Calculations on Ti2Nb2Cr6CoNi (P2/m) with HSEsol yield a N(E) within ~0.4 eV of EF of 0.803 states/eV per atom.

With DFT (r2SCAN), we obtain for Ni₄PdCo₂Mn (P4̄m2, no. 115) (remark: doubtful: the cell isn't fully relaxed) a formation energy per atom of -0.04 eV atom⁻¹.

With optB88-vdW, we obtain for RhGa2 (P4/mmm) a calculated band gap of 0.00 eV.

With MACE-MPA-0 (machine-learned potential), we obtain for Mn2Pt3Ni2 (Cm) a bulk elastic modulus of 179 GPa.

Calculations on Ga₅Co₄Rh (P4/mmm, no. 123) (-1% uniaxial strain parallel to [001]) with BEEF-vdW yield a N(E) within ~0.2 eV of EF of 0.448 states/eV per atom, a spin polarization ratio near the Fermi energy of 28.75 % and a maximum spin magnetic moment on a single atom of 0.292 μ_B.

With DFT (r2SCAN), we obtain for In₂S₃ (diindium trisulfide) (R3̄c, no. 167) a volume of 22.3 Å^3/atom. Experimentally, it has a volume of 21.83 Å³/atom (diffraction).

Calculations on ZnCuAs (P6₃mc, no. 186) with hybrid DFT (HSE06) (remark: doubtful: it includes the strain energy of another functional's geometry) yield a formation energy per atom of -0.16 eV atom⁻¹.

With DFT (r2SCAN), we obtain for Ni₄Au₅Pd (Cmmm, no. 65) a crystallographic density Dx of 15.17 g/cm^3, a mean NN distance of 2.641 Å, a unit-cell edge length a of 3.957 Å, a lattice parameter c of 3.959 Å and a mean Ni-site bond distance (CN = 12) of 2.697 Å.

With evGW0@r2SCAN, we obtain for vacancy-ordered double perovskite cesium hexachloroplatinate(IV) (+0.8% uniaxial strain parallel to [110]) a calculated band gap of 5.04 eV. Experiment gives unstrained Cs2PtCl6 (Fm-3m) an optical gap of 2.16 eV (powder).

With DFT (r2SCAN), we obtain for NbSi₂O₆ (P3̄1m, no. 162) (+1.5% uniaxial strain parallel to [0001]) an average transverse strain of -0.357 %.

With hybrid DFT (HSE06), we obtain for Sn₂Au₂Ag₂SrBaSe₈ (P2, no. 3) ((001) in-plane biaxial strain of -2%) a volume of 28.8 Å^3/atom.

Calculations on Al₂GaP₂As (P3m1, no. 156) with DFT-PBEsol yield a volume of 21.2 Å^3/atom.

Calculations on ZnHgO₂ (R3̄m, no. 166) ((101̄0) in-plane biaxial strain of -2.4%) with SCAN (remark: doubtful: a label or description may not fit the structure that was computed) yield a hole eff. mass (directional harmonic avg.) of 1.122 m0.

Calculations on PbO (plumbous oxide) (P4/nmm, no. 129) with HSE06@PBE yield a calculated band gap of 2.51 eV. Experiment gives PbO (P4/nmm) a band gap of 1.9 eV (litharge (α, tetragonal)).

With DFT-PBEsol, we obtain for AuSnSb (F-43m) a bulk elastic modulus of 79 GPa.

Calculations on NiPtCo₅Fe₇ (P4mm, no. 99) (at a pressure of 10 GPa) with DFT-PBEsol yield a N(E) within ~0.4 eV of EF of 0.960 states/eV per atom, a spin polarization ratio near the Fermi energy of -57.42 % and a maximum spin magnetic moment on a single atom of 2.702 μ_B.